In experiments on CuInTe2 (I-42d), the band gap is 0.95 eV. Within r2SCAN, copper indium telluride (space group #122) is found to have a theoretical direct band gap of 0.43 eV and a theoretical band gap in the presence of spin-orbit coupling of 0.25 eV. In the lab, RhGe (Pnma) shows a density of 9.7 g/cm³ (calculated from X-ray cell). B20 RhGe (space group P213) was studied in r2SCAN, where its density equals 9.87 g/cc, its decomposition energy ΔEd (compound minus competing phases) equals 66 meV per atom, its cohesive energy of the solid equals 5.15 eV/atom and its electronic density of states at the Fermi level N(EF) equals 0.15 per eV per atom. α'-strontium orthosilicate was studied in HSE06, where its theoretical band gap equals 6.24 eV. Experimentally, Hg3Tl2Se4 (C2/c) has an optical gap of 1.57 eV (at an unstated temperature). Hg3Tl2Se4 (space group #15) was studied in HSE06, where its theoretical direct band gap equals 1.95 eV and its theoretical band gap in the presence of spin-orbit coupling equals 1.78 eV. The (301) facet of Zr3Hf2N4 (space group #12) was studied in r2SCAN, where its E_vac − EF equals 2.68 eV. K2ReF8 (space group Pnma) was studied in r2SCAN+rVV10 (remark: the magnetic order is undecided), where its largest atomic magnetic moment equals 0.48 Bohr magnetons, its Js equals 0.08 T and its energy by which FM order is favored over the best competing order equals 0.0 meV per magnetic atom. Hf5Ga3 (space group P63/mcm) was studied in r2SCAN (remark: the magnetic order is undecided), where its largest atomic magnetic moment equals 0.15 Bohr magnetons, its Js equals 0.06 T, its modulus of the electron spin polarization P(EF) equals 0.00 % and its energy by which FM order is favored over the best competing order equals 1.1 meV per magnetic atom. Within r2SCAN+rVV10, chalcopyrite CdGeP2 (space group I-42d) is found to have an area fraction of {001} facets in the Wulff shape of 0.4 %.